Computed values

## monoclinic CaO2 in C2/c, No. 15, -4.5% isotropic strain within the (001) plane
GW (G0W0 from r²SCAN) results
theoretical band-gap energy: 6.2 eV

## Zr3S4Se2 in Cm
r²SCAN+rVV10 results
theoretical band-gap energy: 1.0 eV

## orthorhombic ZnAs in Pbca, No. 61, uniaxial strain ∥ [010]: -2.4%, transverse dimensions constant
HSE12s results
theoretical band-gap energy: 1.0 eV
observed: unstrained ZnAs (Pbca): band gap = 0.9 eV (diffuse reflectance)

## CH3Cl in Cmc21, at 3 GPa
r²SCAN+D3(BJ) results
theoretical band-gap energy: 6.0 eV

## tetragonal Y3Si2N3O4 in I-4m2, No. 119, lattice fixed to that of La3Si2N3O4
HISS+SOC results
theoretical band-gap energy: 3.1 eV

## orthorhombic GaCuSSe in I2_12_12_1, No. 24
r2SCAN meta-GGA results
theoretical band-gap energy: 0.9 eV
observed: GaCuSSe (I-42d): optical gap = 1.92 eV (absorption)

## cubic Sr4O3 in P-43m, No. 215
DFT (PBEsol) results
theoretical band-gap energy: 0.4 eV

## cubic Cu4TiLi in F-43m, No. 216
DFT-LDA results
theoretical band-gap energy: 0.0 eV

## CsScS2 in P63/mmc
rVV10 results
theoretical band-gap energy: 1.6 eV

## orthorhombic RuNbTa2N4 in Pmm2, No. 25
HSEsol results
theoretical band-gap energy: 0.0 eV

## monoclinic Rh4As4SO3 in Cm, No. 8
HISS results
theoretical band-gap energy: 1.7 eV

## tetragonal GaAgS2
HSE06 hybrid DFT results
theoretical band-gap energy: 2.3 eV
observed: band gap = 2.7 eV (300 K, thermal gap)

## monoclinic ordered PbCdSe0.5Te1.5 in Pm, No. 6
MS0 results
theoretical band-gap energy: 0.9 eV

## monoclinic Mg3CaSe4 in Cm, No. 8
HSE06 hybrid DFT results
theoretical band-gap energy: 3.5 eV

## tetragonal NiPt4Co in P4/mmm, No. 123, uniaxially strained by +1.5% along [100]
HISS results
theoretical band-gap energy: 0.0 eV

## hexagonal LiKSe in P-6m2, No. 187
TPSSh results
theoretical band-gap energy: 3.1 eV

## 4H-SnS2, +1.5% isotropic strain within the (0001) plane
rev-vdW-DF2 results
theoretical band-gap energy: 0.8 eV
observed: unstrained SnS2 (4-layer polytype, P63mc): band gap = 2.22 eV (optical absorption)

## K2NaInI4 in P2/m
r2SCAN meta-GGA results
theoretical band-gap energy: 3.1 eV

## MgPbC4N4S4 in I-4
r²SCAN0 results
theoretical band-gap energy: 3.9 eV

## monoclinic PtLi2O3 in C2/m, No. 12
WC results
theoretical band-gap energy: 2.0 eV
observed: band gap = 2.3 eV (UV-visible reflectance)

## orthorhombic AgRu5W2 in Amm2, No. 38
HSE06 hybrid DFT results
theoretical band-gap energy: 0.0 eV

## tetragonal ordered W0.5Mo0.5Si1.75Ge0.25 in I4mm, No. 107
optB88-vdW results
theoretical band-gap energy: 0.0 eV

## monoclinic GaIn4LuN6 in C2/m, No. 12
HSE06 hybrid DFT results
theoretical band-gap energy: 1.2 eV

## beta-Ga2O3 in C2/m, No. 12, +3% isotropic strain within the (010) plane
CAM-B3LYP results
theoretical band-gap energy: 6.9 eV
observed: unstrained Ga2O3 (C2/m): band gap = 4.9 eV (bulk)